Compound & Symmetry & Case & Method & Result & measured \\
\hline
Sn5S3Se2 & Imm2 & - & PBE & volumetric mass density 5.329 g/cm3; mean NN distance 2.822 Å; a-axis length 4.197 Å; b 20.98 Å; c lattice constant 5.997 Å; average of the 6 shortest interatomic distances from the Sn site 2.982 Å & - \\
stishovite (SiO2) & P42/mnm & - & LDA & volumetric mass density 4.308 g/cm3; mean NN distance 1.760 Å; a-axis length 4.163 Å; c lattice constant 2.673 Å; average of the 6 shortest interatomic distances from the Si site 1.773 Å & density = 4.29 g/cm³ (stishovite (rutile structure), 298 K), a = 4.179, c = 2.665 Å (powder) \\
cubic Sc4ZnMgO8 & F-43m & +2.4% uniaxial deformation along [001] & r²SCAN & volumetric mass density 3.901 g/cm3; mean NN distance 2.056 Å; smallest first-neighbour distance of scandium 2.109 Å; maximum first-shell Sc–neighbour separation r_max 2.143 Å; avg. transverse strain εT -0.770 % & - \\
cubic ordered InP0.5As0.5 & F-43m & - & PBEsol & volumetric mass density 5.200 g/cm3; mean NN distance 2.575 Å; a-axis length 11.97 Å; average of the 4 shortest interatomic distances from the In site 2.592 Å & - \\
monoclinic ordered Ti0.5Zr0.5O2 & P2_1/m & - & PBE & volumetric mass density 5.060 g/cm3; mean NN distance 1.980 Å; a-axis length 5.353 Å; b 3.444 Å; c lattice constant 7.427 Å; β (conventional cell) 103.2 ° & Ti0.5Zr0.5O2 (orthorhombic, Pbcn): density = 5.15 g/cm³ (theoretical density from unit cell) \\
trigonal PtTiS2Se2 & P3m1 & - & PBE+D3(BJ) & volumetric mass density 6.422 g/cm3; mean NN distance 2.473 Å; a-axis length 3.554 Å; c lattice constant 10.99 Å; average of the 6 shortest interatomic distances from the Ti site 2.459 Å & - \\
orthorhombic Al3NiPtMo & Amm2 & - & r²SCAN & volumetric mass density 8.630 g/cm3; mean NN distance 2.600 Å; a-axis length 3.465 Å; b 3.920 Å; c lattice constant 12.20 Å; average of the 8 shortest interatomic distances from the Mo site 2.642 Å & - \\
orthorhombic ordered Cd0.5Zn0.5H2 & Cmmm & - & PBE & volumetric mass density 4.864 g/cm3; mean NN distance 1.870 Å; a-axis length 6.473 Å; b 6.489 Å; c lattice constant 2.955 Å; average of the 6 shortest interatomic distances from the Cd site 2.056 Å & - \\
Ge2HfSnO6 & P4/m & - & PBEsol & volumetric mass density 7.133 g/cm3; mean NN distance 2.119 Å; a-axis length 5.550 Å; c lattice constant 4.070 Å; average of the 8 shortest interatomic distances from the Ge site 2.608 Å & - \\
trigonal SnO2 & P3_221 & - & PBEsol & volumetric mass density 5.003 g/cm3; mean NN distance 1.954 Å; a-axis length 5.259 Å; c lattice constant 6.264 Å; average of the 4 shortest interatomic distances from the Sn site 1.960 Å & SnO2 (P42/mnm): density = 6.99 g/cm³ \\
ZnCu2WO4 & P4/mmm & - & rev-vdW-DF2 & volumetric mass density 8.816 g/cm3; mean NN distance 2.070 Å; a-axis length 3.857 Å; c lattice constant 5.576 Å; average of the 4 shortest interatomic distances from the W site 2.251 Å & - \\
Ni2AlFe & P4/mmm & - & PBE & volumetric mass density 7.053 g/cm3; mean NN distance 2.498 Å; a-axis length 2.677 Å; c lattice constant 6.579 Å; average of the 12 shortest interatomic distances from the Al site 2.551 Å & - \\
cubic ZnSO4 & F-43m & - & PBEsol & volumetric mass density 2.270 g/cm3; mean NN distance 1.541 Å; a-axis length 7.788 Å; average of the 4 shortest interatomic distances from the S site 1.468 Å & ZnSO4 (Pnma): density = 3.8 g/cm³ \\
orthorhombic InSb & Cmcm & - & PBE & volumetric mass density 6.694 g/cm3; mean NN distance 3.003 Å; a-axis length 6.102 Å; b 6.255 Å; c lattice constant 18.45 Å; minimum nearest-neighbour distance for In 3.051 Å & InSb (zincblende, F-43m): density = 5780 kg/m³ (298 K) \\
rhombohedral Sb & R-3m & - & PBE+D3(BJ) & volumetric mass density 7.109 g/cm3; mean NN distance 3.052 Å; a-axis length 4.303 Å; c lattice constant 5.321 Å; minimum nearest-neighbour distance for Sb 3.052 Å & Sb (hexagonal, R-3m): density = 6.69 g/cm³ (293 K) \\
B20 NiSi & - & ε_biax = +1.6% in the (001) plane & PBE & volumetric mass density 6.201 g/cm3; mean NN distance 2.370 Å; smallest first-neighbour distance of nickel 2.370 Å; maximum first-shell Ni–neighbour separation r_max 2.475 Å; (001) out-of-plane strain -2.383 % & unstrained NiSi (B31 (MnP type), Pnma): density = 5.86 g/cm³ \\